orthorhombic GeSiCSn (No. 25), 16 GPa by rev-vdW-DF2 -> theoretical VBM–CBM gap 0.0 eV
tetragonal ZrGeO4 (No. 115) by HSE06@PBE -> theoretical VBM–CBM gap 2.5 eV
hexagonal WVAs2Cl2 (No. 187), 2 GPa by r²SCAN+rVV10 -> theoretical VBM–CBM gap 0.0 eV
tetragonal MgSnO2 (No. 99) by HSE06@PBE -> theoretical VBM–CBM gap 2.2 eV
AgYSTe (R3m) by DFT (PBEsol) -> theoretical VBM–CBM gap 1.0 eV
rhombohedral In2NP (No. 160), (0001)-plane biaxial strain: +2%, cell clamped out of plane by WC -> theoretical VBM–CBM gap 0.0 eV
cubic MgPb2TeO6 (No. 225) by hybrid DFT (HSE06) -> theoretical VBM–CBM gap 3.8 eV
monoclinic LiZn2O3 (No. 15) by r²SCAN+D3(BJ) -> theoretical VBM–CBM gap 0.0 eV
Zr2N2S (P63/mmc) by PW91 -> theoretical VBM–CBM gap 0.6 eV [measured: Zr2N2S (P63/mmc): optical gap 2.9 eV (film, nanostructure, 99 nm, ellipsometry)]
tetragonal Ba2TiSnO6 (No. 123) by HSEsol -> theoretical VBM–CBM gap 3.3 eV
orthorhombic Zn5S3SeTe (No. 44) by HSE06+D3(BJ) -> theoretical VBM–CBM gap 2.1 eV
trigonal S (No. 154) by DFT-LDA -> theoretical VBM–CBM gap 1.6 eV [measured: S (Fddd): band gap 2.65 eV (direct)]
tetragonal HfZrO4 (No. 115), (100)-plane biaxial strain: +1.2% by HSE06@PBE -> theoretical VBM–CBM gap 6.3 eV
ZnHgSSe (Pmm2), -1.5% biaxial strain in the (001) plane by SCAN -> theoretical VBM–CBM gap 0.4 eV
trigonal Pb2HgI6 (No. 156) by DFT (r2SCAN) -> theoretical VBM–CBM gap 1.5 eV
orthorhombic ZrTiO4 (No. 47), uniaxial [001] strain of +2%, laterally clamped by DFT (r2SCAN) -> theoretical VBM–CBM gap 2.2 eV [measured: unstrained ZrTiO4 (alloy, Pbcn): band gap 3.65 eV (diffuse reflectance at room temperature)]